DFT results

IrO2 (space group No. 136); GGA-PBEsol; volume: 10.5 Å³ per atom; vs observed: volume = 10.68 Å³/atom (diffraction)
ordered Zr0.5Ti0.5Si (space group No. 31), (001) plane strained biaxially by -1.5%; GGA-PBE; density of states within about 0.2 eV of the Fermi level: 0.308 states/eV per atom; energy relative to the unstrained cell: 7.691 meV/atom; mean in-plane stress, positive in tension: -4.950 GPa
InMn2AlSn2 (space group P4mm), spins alternating (110) planes; GGA-PBE; magnetic moment: 0.00 μB per atom
MgZn5O6 (space group R3), -2% biaxial strain in the (0001) plane; GGA-PBE; strain normal to the (0001) plane: 1.836 %
HgZnS2 (space group P3m1), +3% biaxial strain in the (11-20) plane; r²SCAN; strain normal to the (11-20) plane: -2.891 %
ordered PbSe0.5Te0.5 (space group No. 99), uniaxially strained by -0.5% along [001]; GFN1-xTB (tight binding); volume: 28.8 Å³ per atom
PdCs2C2 (space group No. 164); GW (G₀W₀@PBE); theoretical band gap: 2.35 eV
ZrO2 (space group No. 137), pressure: 6 GPa; GW (G₀W₀@PBE); theoretical band gap: 5.53 eV; vs observed: ZrO2 (tetragonal, P42/nmc) at ambient pressure: band gap = 5.8 eV